First-principles data

Crystal	Space group	Case	expt.	Functional	Remark	Result
Ge2SeTe	Pmn21, #31	-	-	GW (G0W0@HSE06)	-	calculated smallest direct gap 1.112 eV
Al2CoIr2FeZr2	P-4m2, #115	-	-	PBEsol	-	density of states within about 0.2 eV of the Fermi level 0.328 states/eV per atom; spin polarisation near the Fermi level -1.85 %; largest spin moment on one atom 0.965 μB
ZnCd5S2Te4	Cm, #8	-	-	LDA	doubtful: it includes the strain energy of another functional's geometry	formation energy -0.39 eV per atom
C24H14N2O2Se2	P21/c, #14	-	-	r2SCAN+D3(BJ)	doubtful: two programs disagree under rVV10	mean electron effective mass 4.36 electron masses
NaSbTe2	C2/c, #15	-	-	PET-OMat-S (machine-learned potential)	-	volume 34.5 Å³ per atom
C28H24N2O4S4	P-1	at 3 GPa	C28H24N2O4S4 (P-1) at ambient pressure: volume = 10.78 Å³/atom (296 K, diffraction)	r2SCAN+rVV10	-	volume 8.7 Å³ per atom
VNb3S8	P-6m2, #187	-	-	r2SCAN+rVV10	-	formation energy -1.25 eV per atom
W3Se3S2Te	Cm, #8	+6.75% shear strain between [100] and [010]	-	PBEsol	-	calculated band gap 0.83 eV